According to LDA, pyrite CuS2 (input structure: Pa-3) has a theoretical energy gap of 0.00 eV. When it is measured, the band gap is 0 eV (a metal, no gap).

According to AM05, PdPtGe2 [Pmn21, No. 31] (-1% [100] uniaxial strain) has a D(E) averaged from about 0.2 eV below to about 0.2 eV above E_F of 0.273 states/eV per atom.

At the MACE-MPA-0 (machine-learned potential) level, AlGa3As4 [Amm2, No. 38] shows a V/N of 23.6 Å³ per atom.

According to PBE, ZrTiO4 [P21212] (-1% biaxial strain in the (010) plane) has a unit cell dimension a of 4.718 Å, a length of lattice vector b of 5.178 Å, a unit-cell parameter c of 5.647 Å, a D_calc of 4.889 g/cm³, a nearest-neighbor distance averaged over all atoms of 1.963 Å and a shortest Zr–X distance (X in the first shell) of 2.031 Å. Experiment gives unstrained ZrTiO4 (orthorhombic, Pbcn) a density of 5.15 g/cm³ (theoretical density from unit cell).

At the LDA level, a sheet of Sn2SeS shows an ionization potential of 4.48 eV.

According to GFN1-xTB (tight binding), GaB4N5 [R3m, No. 160] has a S-wave velocity of the polycrystalline material of 7.054 km s⁻¹ and a θ_D^el of 1214 K.

According to revPBE+D3(BJ), BaB6 [Pm-3m, No. 221] (+3% isotropic strain within the (111) plane) has a V/N of 11.4 Å³ per atom. In the lab, unstrained BaB6 (Pm-3m) shows a volume of 11.11 Å³/atom (diffraction).

According to PBE, 10H-ZnS [P63mc] has an electron effective mass m* of 0.17 mₑ. In experiments on ZnS (phase not stated), the electron mass is 0.28 m_e (300 K).

At the PBE level, Ni3Pd2RuFe2 [Pmm2, No. 25] (+1.5% isotropic strain within the (010) plane) shows a V/N of 13.0 Å³ per atom.

At the rev-vdW-DF2 level, CdGeN2 [P-6m2, No. 187] shows a D(E) averaged from about 0.2 eV below to about 0.2 eV above E_F of 0.574 states/eV per atom.

According to PBEsol, Sn2CuAu2Pd3 [Pmm2, No. 25] has a unit cell dimension a of 4.578 Å, a length of lattice vector b of 5.839 Å, a unit-cell parameter c of 4.864 Å, a D_calc of 12.95 g/cm³ and a nearest-neighbor distance averaged over all atoms of 2.792 Å.

According to optB88-vdW, VWRu2O8 [Cmmm, No. 65] has a theoretical energy gap of 0.00 eV.

According to PBEsol, orthorhombic ZnSb (-2% [100] uniaxial strain) (remark: without LO-TO splitting) has a top zone-centre optical mode of 202 cm^-1. When unstrained ZnSb (orthorhombic, Pbca) is measured, the highest zone-centre phonon is 195 cm⁻¹ (single crystal, infrared reflectivity).

According to LDA, NaLiGe2Ta2O10 [C2] (at 2 GPa) has a theoretical minimum vertical band gap of 3.337 eV.

At the MACE-MPA-0 (machine-learned potential) level, ZrN [P63/mmc, No. 194] (remark: without LO-TO splitting) shows a top zone-centre optical mode of 375 cm^-1.

At the PET-OMat-S (machine-learned potential) level, Ru4AlTaTi2 [P4/mmm, No. 123] shows an isotropic shear modulus μ (Hill approximation) of 111.2 GPa, an aggregate Young's modulus Y (VRH) of 283.7 GPa, a stiffness matrix element C11 of 360.3 GPa, a stiffness matrix element C12 of 152.4 GPa, a stiffness matrix element C13 of 122.3 GPa and a stiffness matrix element C33 of 386.3 GPa.

At the r2SCAN level, Ta4WTi2C7 [Cm] (-1.6% biaxial strain in the (001) plane) (remark: doubtful: the average over energy may be far from the value at the Fermi level itself, and can even change the other way) shows a D(E) averaged from about 0.4 eV below to about 0.4 eV above E_F of 0.298 states/eV per atom.

According to PBE+D3(BJ), NbSnTiSe6 [Cm, No. 8] has a V/N of 22.5 Å³ per atom.

At the LDA level, Sn2GeSi2 [Imm2, No. 44] shows a V/N of 24.9 Å³ per atom.

At the PBE level, CoMnB2 [Amm2, No. 38] shows a magnetic moment of 0.45 μB per atom. In experiments on Co0.5Mn0.5B (alloy, Pnma), the saturation moment per atom is 0.4245 μB (VSM).

At the PET-OMat-S (machine-learned potential) level, HfZr5N6 [P-6m2] (-1% biaxial strain in the (10-10) plane) shows a V/N of 11.9 Å³ per atom.

At the LDA level, Au2ClI [Amm2, No. 38] shows a D(E) averaged from about 0.2 eV below to about 0.2 eV above E_F of 0.165 states/eV per atom and a mean Fermi velocity ⟨v_F⟩ of 4.222 10⁵ m/s.

According to PBEsol, MoWO6 [Imma, No. 74] has a V/N of 13.9 Å³ per atom.

At the PBEsol level, Sn2LaLiO6 [I-42m, No. 121] shows a formation energy of -2.15 eV/atom.